| Formula | Symmetry | System | measured | Method | Remark | Result |
|---|---|---|---|---|---|---|
| molybdenum nickel silicide (MoNiSi) | F4̄3m | (110) slab, 4.0 Å film | - | PBE | - | average distance from each atom to its closest neighbor 2.350 Å; distance between the top and bottom atomic planes of the slab 2.140 Å; minimum interatomic distance 2.324 Å |
| Al2 As3 Ga2 Sb1 | Pmm2 | - | - | PBE+D3 | - | calculated bandgap energy 0.45 eV |
| tin oxide (SnO₂) | P4₂/nmc | (100) slab, 10.8 Å film | SnO2 (P42/mnm): electron affinity 4.8 eV | HSE06 | - | E_vac − E_CBM 6.03 eV |
| yttrium scandium aluminum nitride (YSc₂AlN₄) | P2/m | - | - | PBE | - | transverse acoustic velocity v_T in polycrystalline form 5.211 km/s; Debye temperature from elastic constants 755.8 K |
| ordered LuSe₀.₇₅S₀.₂₅ | Pm3̄m | - | - | PET-OMAD-S (machine-learned potential) | - | bulk modulus B_0 86 GPa |
| MoCo₃ intermetallic | Pm3̄m | (111) slab, 8.2 Å film | - | PBEsol | - | net magnetic moment μ 0.29 Bohr magnetons per atom |
| Pt1 S2 Se2 Sn1 | C2/m | freestanding sheet, 1 layer | - | r2SCAN+rVV10 | - | calculated lowest direct bandgap 1.379 eV |
| ordered NiGe₀.₅Si₀.₅ | P2₁ | (100) slab, 9.2 Å film | - | r2SCAN | - | density of states within about 0.2 eV of the Fermi energy 0.337 states/eV per atom |
| NaZnAs | P4/nmm | neutral As-on-Na antisite, 24-atom cell | - | r2SCAN | - | mean outward NN displacement Δr around the defect -0.005 Å; maximum host-atom displacement Δr_max 0.075 Å |
| zinc-blende GaN | F-43m | - | GaN (P63mc): volume 11.52 Å³/atom (diffraction) | MACE-MPA-0 (machine-learned potential) | - | mean atomic volume 11.7 A^3/atom |
| ScAl2Ga3As6 | P31m | - | - | PBEsol | - | lattice parameter along the a axis 7.064 Å; c-axis length 6.626 Å |
| titanium cobalt silicide (Ti₃Co₂Si₃) | Cmcm | - | - | r2SCAN | - | E_f -0.75 eV per atom |
| C1 N1 Ti2 | I4₁/amd | P_N, 1 in 8 | - | PBE | - | density of states within about 0.4 eV of the Fermi energy 0.320 states/eV per atom |
| chalcopyrite AgAlTe₂ | - | - | band gap 2.27 eV (chalcopyrite, 300 K) | HSE06 | - | calculated maximum bandgap in the neighbourhood of the Fermi energy 1.977 eV; calculated energy of the lowest unoccupied state relative to the highest occupied state 1.977 eV |
| monoclinic HfO2 | P21/c | Bi substituting for Hf, 1 in 8 | undoped HfO2 (monoclinic, P21/c): band gap 6.0 eV (approximate) | PBEsol | - | calculated maximum bandgap in the neighbourhood of the Fermi energy 3.106 eV; calculated energy of the lowest unoccupied state relative to the highest occupied state 0.123 eV |
| zirconium nickel antimonide (Zr₃Ni₃Sb₄) | I4̄3d | neutral V_Ni, 40-atom cell | - | PBEsol | - | mean outward NN displacement Δr around the defect -0.058 Å; maximum host-atom displacement Δr_max 0.088 Å |
| cesium lead tin chloride (Cs₂PbSnCl₆) | Fm3̄m | - | - | PET-MAD-S 1.6 (machine-learned potential) | - | Poisson's ratio (Voigt–Reuss–Hill average) 0.324; isotropic aggregate V_P 3.132 km/s; transverse acoustic velocity v_T in polycrystalline form 1.597 km/s; Debye temperature from elastic constants 162.1 K |
| Ba1 S1 Se1 | Cc | (010) slab, 9.8 Å film | - | PBEsol+D3(BJ) | - | IP 4.39 eV |
| Br1 Mo2 S7 Zr2 | Pm | close pair | - | revPBE | doubtful: it includes the strain energy of another functional's geometry | energy of the pair relative to the two isolated defects 0.084 eV |
| tin lead selenide (SnPbSe₂) | P4/mmm | - | - | PBEsol | doubtful | modulus of rigidity (Hill average) 30.03 GPa; Hill-averaged Young's modulus 76.36 GPa; Poisson's ratio (Voigt–Reuss–Hill average) 0.271; isotropic aggregate V_P 3.613 km/s; transverse acoustic velocity v_T in polycrystalline form 2.024 km/s; Debye temperature from elastic constants 222.5 K |
| C5 Nb1 Si4 | Cm | N_C (next to 4 Si), 1 in 25 | - | GFN1-xTB (tight binding) | - | density of states within about 0.4 eV of the Fermi energy 0.374 states/eV per atom |
| CrAlO2Cl2 | Pmm2 | Co substituting for Cr, 1 in 4 | - | rev-vdW-DF2 | - | lattice parameter along the a axis 3.179 Å; b-axis length 3.708 Å; c-axis length 7.779 Å; ⟨d⟩ from the doped site to its 4 NNs 2.067 Å; change in average atomic volume -0.631 % |
| ordered AlP₀.₇₅As₀.₂₅ | Amm2 | Te_As, under -1.2% of biaxial strain in the (001) plane, 1 in 4 | - | PBE | doubtful: it includes the strain energy of another functional's geometry | substitutional energy 1.31 eV |
| C1 Si1 Sn1 Ta1 | Pmm2 | neutral V_Ta, 32-atom cell | - | PBE | - | density of states within about 0.4 eV of the Fermi energy 0.509 states/eV per atom |
| HfAl | P4/mmm | Nb substituting for Hf, 12.5% Nb | - | r2SCAN | - | density of states within about 0.4 eV of the Fermi energy 0.600 states/eV per atom |
| Ni4SiGe3 | Pm | Al substituting for Ge (site 3 of 3), 16.7% Al | - | PBEsol | - | density of states within about 0.4 eV of the Fermi energy 0.304 states/eV per atom |
| Ag4 C1 Ge1 S6 | Cm | - | - | PBE+D3 | doubtful: it includes the strain energy of another functional's geometry | enthalpy of mixing ΔH_mix from the Cmc21 end members Ag₂GeS₃ and Ag₂CS₃ 68.72 meV per atom |
| Ge5 Si9 | Imm2 | - | - | GFN1-xTB (tight binding) | - | bulk modulus B_0 80 GPa |
| WMoSe4 | Pmma | sheet, 1 layer | - | optB88-vdW | - | IP 5.51 eV |
| ordered Ga₀.₅Al₀.₅N | P3m1 | - | - | HSE06@PBE | - | calculated bandgap energy 3.99 eV |
| ordered Sc₀.₅In₀.₅N | - | film, in (010) orientation,, about 9 Å thick, with Y for the outermost Sc | - | LAK | - | calculated lowest direct bandgap 2.193 eV |
| HfZrMoW₃ intermetallic | R3m | - | - | PBE | - | density of states within about 0.4 eV of the Fermi energy 0.504 states/eV per atom; enthalpy of mixing ΔH_mix from the F4̄3m end members HfZrW₄ and HfZrMo₄ 2.239 meV per atom |